1. SrPtHg8 intermetallic [P4/mmm, no. 123]: r2SCAN crystallographic density D_x 12.77 g/cm³, energy above the lowest-energy combination of other phases 108 meV per atom, cohesive energy 1.28 eV atom⁻¹, density of states at the Fermi level 0.37 per eV per atom
2. barium actinium platinum oxide BaAc2PtO5 [Pnma, no. 62]: r2SCAN calculated bandgap energy 2.86 eV
3. sodium tin iodide Na2SnI4 [Cmcm, no. 63]: r2SCAN+rVV10 formation energy per atom -1.05 eV atom⁻¹
4. Cl12Cs4Ge3Mg [R3m, no. 160]: r2SCAN+rVV10 crystallographic density D_x 3.44 g/cm³, energy above the lowest-energy combination of other phases 19 meV per atom, cohesive energy 3.41 eV atom⁻¹
5. lithium nickel hydride LiNiH2 [R-3m, no. 166]: r2SCAN formation energy per atom -0.11 eV atom⁻¹
6. platinum(II) sulfate [C2/c, no. 15]: r2SCAN crystallographic density D_x 5.65 g/cm³, energy above the lowest-energy combination of other phases 25 meV per atom, cohesive energy 4.29 eV atom⁻¹
7. potassium zinc phosphide KZnP [P6_3/mmc, no. 194]: HSE06 calculated lowest direct bandgap 1.67 eV
8. SrPd2Ge2 [I4/mmm]: r2SCAN smallest principal value of the phonon-limited resistivity tensor at 300 K 24.75 μΩ·cm, electrical resistivity anisotropy ratio (max/min) 1.40, r2SCAN electron-phonon resistivity at 77 K in the Ziman approximation 6.39 μΩ·cm, r2SCAN relative temperature coefficient of the electron-phonon resistivity, d(ln ρ)/dT, at 300 K 0.345 % per K, τ_Drude (300 K, r2SCAN) 5.4 fs, ħω_p (r²SCAN) 5.43 eV
9. hafnium tin sulfide HfSnS3 [R-3, no. 148]: HSE06 calculated lowest direct bandgap 1.73 eV
10. KIrS2 [R-3m]: r2SCAN electronic dielectric constant 7.84, lowest optical phonon frequency at Γ 110 cm-1, wavenumber of the highest vibrational mode at the Brillouin zone center with TO–LO splitting 347 cm-1, lowest polar phonon frequency 110 cm-1, static birefringence 0.58
11. GaSeCl [Pnnm]: r2SCAN+rVV10 volume per atom 25.0 Å^3/atom
12. cesium diiodobromide [R3m, no. 160]: G0W0 with spin-orbit coupling calculated bandgap energy 3.48 eV
13. tantalum trisulphide [P2_1/m, no. 11]: r2SCAN transparency bandwidth above the lowest plasmon energy 0.00 eV, energy width of the hyperbolic regime 1.41 eV, CIELAB chroma 12, CIELAB lightness 70, redness (a*) 1, CIE b* 12
14. LiBF4 [Cmcm]: r2SCAN formation energy per atom -3.18 eV atom⁻¹; vs experiment: LiBF4 (P3121): formation enthalpy -1843 kJ/mol, or -3.184 eV/atom (298.15 K, National Bureau of Standards critical evaluation of thermochemical measurements)
15. MgNb2O6 [P-3]: r2SCAN formation energy per atom -2.90 eV atom⁻¹; vs experiment: MgNb2O6 (Pbcn): formation enthalpy -2576 kJ/mol (powder, DSC heat of reaction of MgO with Nb2O5)
16. Sr2Pt intermetallic [Pnma, no. 62], no spin: r2SCAN volume per atom 35.4 Å^3/atom